DFT results

We ran HSE on chalcostibite CuS2Sb(100) surface [Pnma] (thickness t = 15.0 Å) and found that its calculated band-gap energy is 0.93 eV. Measurements on bulk CuS2Sb (Pnma) find a band gap of 1.5 eV (approximate).
We ran HSE06@PBE on wurtzite SeZn(10-10) surface [P6_3mc] (thickness t = 10.3 Å) and found that its calculated band-gap energy is 2.72 eV. Measurements on bulk SeZn (wurtzite, P63mc) find a band gap of 2.8 eV.
We ran GGA-PBEsol on the (001) surface of PbCrO4 [P21/c] (6.9 Å film) (remark: doubtful) and found that its calculated band-gap energy is 1.95 eV. As measured, bulk PbCrO4 (P21/c) has a band gap of 2.3 eV.
When a two-dimensional crystal of skippenite (Bi2Se2Te) [R-3m] (N = 2 layers) is calculated with LDA, the calculated band-gap energy is 0.69 eV. Experiment gives bulk Bi2Se2Te (alloy, R-3m) a band gap of 0.25 eV (ARPES at 10-80 K).
We ran HSE06@PBE on O3Rb2Sn2 [R-3m] and found that its calculated band-gap energy is 1.89 eV.
When a film, in (111) orientation, of Ir3Sc (ca. 9 Å thick, outermost scandium exchanged for lanthanum) is calculated with GGA-PBEsol, the calculated band-gap energy is 0.00 eV.
We ran PBE+D3(BJ) on ordered AlP0.75As0.25(010) surface [Cm] (thickness t = 3.9 Å) and found that its calculated band-gap energy is 2.15 eV.
We ran HSE06@PBE on ordered In0.4Ga0.4Al0.2As(010) surface [Cm] (thickness t = 6.1 Å) and found that its calculated band-gap energy is 0.85 eV.
When ordered W1.5Mo0.5SO3 [Cm] is calculated with HSE03, the calculated band-gap energy is 1.25 eV.
We ran GGA-PBEsol on ordered Mg0.2Cd0.8S0.2Se0.8(100) surface [Imm2] (thickness t = 8.5 Å) and found that its calculated band-gap energy is 1.54 eV.
When ordered Zr0.5Ti0.5Ge(010) surface [Amm2] (thickness t = 7.7 Å) is calculated with GGA-PBE, the calculated band-gap energy is 0.00 eV.
We ran GGA-PBE on B19 TiAu [Pmma] and found that its calculated band-gap energy is 0.00 eV.
We ran TPSS on BiS2 [C2/m] and found that its calculated band-gap energy is 1.07 eV. When it is measured, the band gap is 1.1 eV (monoclinic high-pressure phase, powder, UV-Vis-NIR spectroscopy).
When AlPd2(010) surface [Pnma] (thickness t = 4.1 Å) is calculated with GGA-PBE, the calculated band-gap energy is 0.00 eV.
We ran LDA on ordered Hf0.5Ti0.5GeSi(100) surface [C2] (thickness t = 8.7 Å) and found that its calculated band-gap energy is 0.00 eV.
When a two-dimensional crystal of SSeZr [P3m1] (N = 5 layers) is calculated with r²SCAN+rVV10, the calculated band-gap energy is 0.58 eV. In experiments on SSeZr (P-3m1), the band gap is 1.46 eV (single crystal, n-type, approximate).
When a two-dimensional crystal of orthorhombic GeSe (N = 2 layers) is calculated with GGA-PBE, the calculated band-gap energy is 1.00 eV. Experiment gives GeSe (Pnma) a band gap of 1.26 eV (nanostructure, 4 layers, diffuse reflectance).
We ran HSE on ordered Sc0.8In0.2N [Immm] and found that its calculated band-gap energy is 1.67 eV.
When a two-dimensional crystal of Bi2SSeTe [R3m] (N = 2 layers) is calculated with HSE06@PBE, the calculated band-gap energy is 0.81 eV.
We ran HSE06@PBE on ordered Cs0.5Rb0.5I(11-20) surface [R-3m] (thickness t = 8.1 Å) and found that its calculated band-gap energy is 4.09 eV.
When N2SiZn [P3m1] is calculated with HSEsol, the calculated band-gap energy is 2.06 eV.
When a film, in (110) orientation, of AsIn (with a thickness of about 13 Å) is calculated with HSE, the calculated band-gap energy is 1.21 eV.
We ran HSE06@PBE on SSeW [R3m] and found that its calculated band-gap energy is 1.24 eV. Experiment gives SSeW (R3m) an optical gap of 1.84 eV (film, 1 layer, photoluminescence band centre).
We ran vdW-DF-cx on the (11-20) surface of 9R Li [R-3m] (7.7 Å film) and found that its calculated band-gap energy is 0.00 eV. Measurements on bulk Li (R-3m) find a band gap of 0 eV (a metal, no gap).